Calculated properties

At the vdW-DF2 level, BaCdOPo (P63mc) shows a calculated E_g^dir of 0.495 eV. At the GGA-PBEsol level, trigonal Zn6SSe4Te (#156) shows an elastic Debye temperature θ_D of 269.5 K. At the r²SCAN level, ScIn3N4 (P-43m) shows a D_calc of 6.044 g/cm^3, a mean NN distance of 2.125 Å, a unit-cell parameter a of 4.965 Å, an average distance d_avg from In to the 4 nearest atoms of 2.167 Å and an average distance d_avg from Sc to the 4 nearest atoms of 2.101 Å. According to r²SCAN, orthorhombic Sc2Al2AsS3 (#44) has an average distance d_avg from Al to the 6 nearest atoms of 2.622 Å. At the DD-RSH-CAM level, rhombohedral CdAlSbTe (#160) shows a calculated bandgap of 1.73 eV. At the GGA-PBEsol level, rhombohedral CsLuO2 (#166) shows a calculated bandgap of 2.17 eV. According to rev-vdW-DF2, tetragonal KAlS2 (#122) has a ΔH_f of -1.44 eV atom⁻¹. At the HSE level, tetragonal ordered Cs1.5Rb0.5Te (#115) shows an elastic Debye temperature θ_D of 97.47 K. At the WC level, Cs2Pb2I2Cl3Br (Amm2) shows a calculated bandgap of 1.67 eV. At the r²SCAN level, tetragonal PbCd2Hg2Se5 (#119) shows a V/N of 31.1 Å³/atom. According to HSE, chalcopyrite ZnSiP2 (I-42d) has a calculated bandgap of 2.01 eV. As measured, it has a band gap of 2.15 eV (chalcopyrite, single crystal, 77 K, pseudodirect, lowest of three valence bands, polarized optical absorption). According to r²SCAN+D3(BJ), VTaCSe2 (P3m1) has a V/N of 16.0 Å³/atom. According to PBEsol+D3(BJ), rhombohedral Na4BaAs2 (#166) has a ΔH_f of -0.62 eV atom⁻¹. According to HSE, Rb2MnCl5Br (I4mm) has a calculated bandgap of 1.53 eV. According to WC, tetragonal LaMgPtGe2 (#119) (remark: doubtful: it includes the strain energy of another functional's geometry) has a ΔH_f of -0.84 eV atom⁻¹. At the PET-OMAD-S (machine-learned potential) level, trigonal ZnSe (#156) shows a V/N of 22.4 Å³/atom. As measured, ZnSe (F-43m) has a volume of 22.76 Å³/atom (diffraction). At the GGA-PBEsol level, trigonal ordered In0.5Al0.5P0.5As0.5 (#156) (+4.5% shear, axes [1-100] and [0001]) (remark: without LO-TO splitting) shows a top zone-centre optical mode of 422 1/cm. At the PET-OMat-S (machine-learned potential) level, L12 TiCo3 (Pm-3m) (+2.4% biaxial strain in the (110) plane) (remark: without LO-TO splitting) shows a top zone-centre optical mode of 270 1/cm. According to WC, rhombohedral YScIn2N4 (#166) has a calculated bandgap of 1.78 eV. At the r²SCAN level, rhombohedral LiMgH3 (#161) (+0.75% shear, axes [11-20] and [1-100]) shows an ε_s of 10.1. At the HSE level, tetragonal Ti2W (#139) ((001) biaxial strain, ε_∥ = +3%, ε_⊥ = 0) shows a wavenumber of the lowest-lying optical phonon at the Brillouin zone centre (negative if imaginary) of 135.2 1/cm. According to MACE-MPA-0 (machine-learned potential), monoclinic ordered In0.5Ga0.5Y2As3 (#8) has a wavenumber of the lowest-lying optical phonon at the Brillouin zone centre (negative if imaginary) of 39.01 1/cm. At the GGA-PBEsol level, orthorhombic Be2TeO (#65) shows a reflectance R at λ = 589 nm of 22.17 %, a refractive index at 589 nm of 2.779, an Im(ñ) at 589 nm of 0.045, a refractive index at 193 nm of 2.317 and an Im(ñ) at 193 nm of 2.022. At the GGA-PBEsol level, triclinic YSc3S8 (#1) shows a conduction-band effective mass of 0.42 mₑ.